compound  space group  case  method  remark  result  experimental value
TiZrMo2Si2  I4mm  -  GGA-PBEsol  without LO-TO splitting  highest Γ-point phonon frequency 394 cm-1  -
Hf3Al2B4  R32  -  BEEF-vdW  -  volume per atom 12.5 A^3/atom  -
ZrTe2  R-3m  (0001) plane strained biaxially by +1%  HSE06+D3(BJ)  -  softest optical mode frequency at q = 0 (negative if unstable) 105.3 cm-1  -
Cu3Au-type TiPt3  -  -  WC+SOC  doubtful  DOS near EF (about ±0.2 eV) 0.441 states/eV per atom  -
Mg2Ti4CN  P-3m1  -  optB86b-vdW  -  volume per atom 14.9 A^3/atom  -
CaPdAlGe  R3m  -  PET-MAD-S 1.6 (machine-learned potential)  -  volume per atom 20.8 A^3/atom  -
PbSi4C5  R3m  -  r²SCAN  doubtful: the gap is so narrow that the bands may be inverted  electron band mass 0.32 m₀  -
TiSi4C5  I-4  -  GFN1-xTB (tight binding)  without LO-TO splitting  highest Γ-point phonon frequency 736 cm-1  -
YZnSbS  R-3m  -  rVV10  without LO-TO splitting  highest Γ-point phonon frequency 280 cm-1  -
K2MnCl4Br2  I4/mmm  +1.2% biaxial strain in the (001) plane  DD-r2SCANH  -  computed band gap 2.07 eV  -
FrCs3Br4Cl4  Amm2  -  GGA-PBEsol  -  electron band mass 1.10 m₀  -
MoSi  Cmcm  -  LDA  -  DOS near EF (about ±0.2 eV) 0.538 states/eV per atom; avg. Fermi velocity vF 3.369 10⁵ m/s  -
ScPdAg  Cmcm  -  HSE  -  computed band gap 0.00 eV  -
ordered RbMg0.5Hg0.5F3  Fm-3m  -  r²SCAN  -  volume per atom 15.7 A^3/atom  -
Sc6Au4AlIn  I4/mmm  -  HISS  -  DOS near EF (about ±0.4 eV) 0.410 states/eV per atom  -
white tin (Sn)  -  -  r²SCAN  -  volume per atom 27.6 A^3/atom  volume = 27.05 Å³/atom (diffraction)
ordered CaGa2Se2.5S1.5  P1  -  r²SCAN  -  computed band gap 2.45 eV  -
ordered Ba0.5Sr0.5CuP  P-3m1  -  PBEsol+D3(BJ)  -  computed band gap 0.00 eV  -
PbSnO3  R-3c  -  mTASK  -  computed minimum direct energy gap 3.680 eV  PbSnO3 (Fd-3m): band gap = 2.8 eV (powder, UV-vis diffuse reflectance)
In4AuSb5  Imm2  -  GGA-PBEsol  without LO-TO splitting  highest Γ-point phonon frequency 170 cm-1  -
Zr2Hf2CoIrSi4  C222  lattice fixed to that of Zr2Ta2CoIrSi4  GGA-PBEsol  -  softest optical mode frequency at q = 0 (negative if unstable) 47.73 cm-1  -
Sr2CuGa3  P-6m2  -  HSE  doubtful: it includes the strain energy of another functional's geometry  heat of formation -0.37 eV/atom  -
HfNbGe2  Imm2  -  LDA  -  heat of formation -0.27 eV/atom  -
Hf2GaN  P6_3/mmc  uniaxial strain ∥ [1-100]: +0.5%  r²SCAN  without LO-TO splitting  highest Γ-point phonon frequency 534 cm-1  -